[LDA] Cl4K2Pd (P4/mmm), Ba-for-K substitution, under +0.75% of biaxial strain in the (001) plane, 1 in 8 (remark: doubtful): total magnetic moment per cell = 0.434 μ_B, largest local magnetic moment (spin contribution) = 0.056 μ_B
[PET-OMat-S (machine-learned potential)] chalcopyrite AlCuS2 (I-42d): heat of formation = -0.82 eV atom⁻¹
[HSEsol] wurtzite InN (P63mc), (10-10) surface, 12.3 Å film: electron affinity = 4.90 eV; vs observed: InN (P63mc): electron affinity 5.8 eV (approximate value)
[LDA] CuO2Sn (P4mm), atomically thin sheet, 4 layers (remark: doubtful): vacuum work function = 5.07 eV
[r²SCAN] AlB2Mn2 MAB phase: net magnetic moment μ = 0.19 μ_B/atom
[PET-MAD-S 1.6 (machine-learned potential)] rock salt NSc (Fm-3m): volume = 11.2 Å^3/atom; vs observed: volume 11.46 Å³/atom (diffraction)
[GGA-PBE] PtNiSi2 (Pmn21), (100) surface, 3.5 Å film: mean distance to the closest neighbouring atom = 2.248 Å, separation of the film's two opposite outermost atomic planes = 1.801 Å, minimum atomic pair distance r_min = 2.201 Å
[GGA-PBE] (11-20)-oriented GeN2Zn surface (R3m), 9.7 Å film: electron affinity = 5.10 eV